Simulation summary

vdW-DF2 predicts that CsGdZnTe3 (space group Cmcm) has a volume per atom of 40.3 Å^3/atom. In experiments on it, the volume is 35.98 Å³/atom (153 K, diffraction).